Computed values

formula	space group	system	functional	remark	result	measured
NaMnF$_4$	No. 14	spins ferromagnetic	DFT-PBE	-	heat of formation -2.6 eV atom⁻¹	-
Cu$_2$SnS$_3$	No. 9	-2.4% biaxial strain in the (001) plane	DFT-PBE	-	E(ε) − E(0) 10.00 meV/atom; average in-plane stress (tensile positive) -3.163 GPa	-
cubic SrSnO3	Pm-3m	-1% uniaxial strain along [111]	PBE0@PBE	-	theoretical band gap 3.4 eV	unstrained SrSnO3 (Pnma): band gap 4.1 eV
Ta$_3$VO$_{10}$	No. 6	at 3 GPa	DFT (LDA)	-	a 6.472 angstrom; cell parameter along the b axis 3.692 angstrom; cell parameter along the c axis 7.507 angstrom; ρ 7.104 g/cc; ⟨d$_{NN}$⟩ 1.859 angstrom; minimum first-shell distance around V 1.668 angstrom	-
KBe$_2$BO$_3$F$_2$	No. 155	+1.6% uniaxial strain along [11-20]	DFT-PBEsol	doubtful	directionally averaged hole effective mass (harmonic mean) 2.895 m₀	-
MnFeNi$_6$	No. 123	-1.2% biaxial strain in the (110) plane	DFT-PBEsol	-	density of states N(E) averaged over approximately E$_F$ ± 0.2 eV 0.755 states/eV per atom; spin polarization around the Fermi energy -35.48 %; maximum site-projected spin moment 3.325 Bohr magnetons	-
Sn$_3$ZnO$_4$	No. 160	-	DFT (LDA)	-	effective mass of electrons 0.63 m₀	-
Be$_3$MnAu$_3$Hg	No. 146	-1.5% biaxial strain in the (0001) plane	DFT-PBEsol	-	magnetization M 0.0 μB/atom	-
ordered Hf$_{0.5}$Zr$_{0.5}$N	No. 123	-	DFT-PBE	-	density of states N(E) averaged over approximately E$_F$ ± 0.2 eV 0.320 states/eV per atom; average v$_F$ 9.808 10⁵ m/s	-
Si6CGe5	P3m1	-1.5% biaxial strain in the (0001) plane	DFT-PBEsol	-	V/N 19 A^3/atom	-
wurtzite AlN	P63mc	+1% uniaxial strain along [11-20]	MEAM (force field)	-	E(ε) − E(0) 0.557 meV/atom; uniaxial stress (tension positive) 1.506 GPa	-
GaPO$_4$	No. 82	-	DFT (LDA)	-	V/N 14 A^3/atom	GaPO4 (P3121): volume 12.60 Å³/atom (173 K, diffraction)
Ti$_2$N$_2$O	No. 139	-	DFT-PBE	-	Hill-averaged shear modulus G$_H$ 44.35 GPa; polycrystalline Young's modulus (Hill) 122.4 GPa; Poisson's ratio (Hill) 0.380; speed of sound (longitudinal, polycrystalline) 8.389 km s⁻¹; polycrystalline shear wave velocity 3.696 km s⁻¹	-
ordered W$_{0.5}$Mo$_{0.5}$N	No. 156	-1.5% biaxial strain in the (10-10) plane	DFT-PBEsol	-	V/N 10 A^3/atom	-
ε-Ag3Sn	Pmmn	+0.8% uniaxial strain along [001]	DFT-PBE	-	V/N 19 A^3/atom	unstrained Ag3Sn (Pmmn): volume 18.49 Å³/atom (diffraction)
In$_3$Al$_2$NSb$_4$	No. 160	-	PET-OMat-S (machine-learned potential)	-	Hill-averaged shear modulus G$_H$ 13.72 GPa; polycrystalline Young's modulus (Hill) 37.28 GPa; elastic stiffness coefficient c$_{11}$ 56.80 GPa; elastic stiffness coefficient c$_{12}$ 42.10 GPa; elastic stiffness coefficient c$_{13}$ 27.09 GPa; elastic stiffness coefficient c$_{33}$ 91.50 GPa	-